{"formula": "Sc5Si2Te2", "sg": "Cmce", "case": "no spin", "xc": "DFT-r2SCAN", "volume per atom [A^3/atom]": 21.4}
{"formula": "Sc2NCl", "sg": "R-3m", "xc": "DFT-r2SCAN", "bulk elastic modulus [GPa]": 102}
{"formula": "tetragonal GeS2", "sg": "I-42d", "observed": "GeS2 (phase not stated): cohesive energy 3.63 eV per atom (heats of formation)", "xc": "diffusion Monte Carlo on cohesion (with LDA's fixed nodes)", "diffusion Monte Carlo cohesive energy [eV/atom]": 3.70}
{"formula": "CuCd2InSe4", "sg": "I-42m", "xc": "AFQMC on cohesion (against r²SCAN+rVV10)", "ΔE_coh (AFQMC − DFT) [eV/atom]": -0.13}
{"formula": "K2NiH5", "sg": "P4/mmm", "xc": "DFT-r2SCAN", "average energy required to remove all H2 [eV per molecule]": 0.88, "total releasable H2 content by weight [%]": 3.55}
{"formula": "rhombohedral Ag6AlF12 (silver aluminum fluoride)", "sg": "No. 148", "xc": "DFT-r2SCAN", "E_form [eV/atom]": -1.83}
{"formula": "zinc-blende InP", "sg": "No. 216", "observed": "formation enthalpy -75 kJ/mol, or -0.39 eV/atom (298 K, thermochemical tables)", "xc": "r²SCAN+rVV10", "E_form [eV/atom]": -0.35}
{"formula": "RhPdP", "sg": "P4/nmm", "xc": "derived from the RPA on a second structure type (on r²SCAN's orbitals)", "magnitude of the RPA total-energy difference relative to the half-Heusler phase [meV per atom]": 86}
{"formula": "tetragonal CaFe4B4 (calcium iron boride)", "sg": "No. 86", "case": "(100) facet", "xc": "DFT-r2SCAN", "work function φ [eV]": 2.89}
{"formula": "rhombohedral Zr2Ni17 intermetallic", "sg": "No. 166", "xc": "DFT-r2SCAN", "shear modulus [GPa]": 88, "Young's modulus (Y) [GPa]": 231}
{"formula": "orthorhombic HfTaRe intermetallic", "sg": "No. 74", "xc": "DFT-r2SCAN", "bulk elastic modulus [GPa]": 219}
{"formula": "rhombohedral MgAl10O16 (magnesium aluminum oxide)", "sg": "No. 160", "xc": "r²SCAN+rVV10", "bulk elastic modulus [GPa]": 211}
{"formula": "orthorhombic Co3In2Ge2 (cobalt indium germanide)", "sg": "No. 71", "xc": "DFT-r2SCAN", "E_form [eV/atom]": 0.10}
{"formula": "Mn3Ga", "sg": "I4/mmm", "observed": "saturation moment per atom 0.25 μB (tetragonal D0_22, approximate value)", "xc": "DFT-r2SCAN", "magnetic moment [Bohr magnetons per atom]": 0.86}
{"formula": "cubic LiMnIrH6 (lithium manganese iridium hydride)", "sg": "No. 216", "xc": "the RPA on a reaction (on r²SCAN's orbitals)", "average H2 desorption energy for complete release (RPA) [eV per molecule]": 0.53}
{"formula": "rhombohedral Ca4N2ClF", "sg": "No. 166", "xc": "DFT-HSE06", "calculated electronic band gap [eV]": 3.32}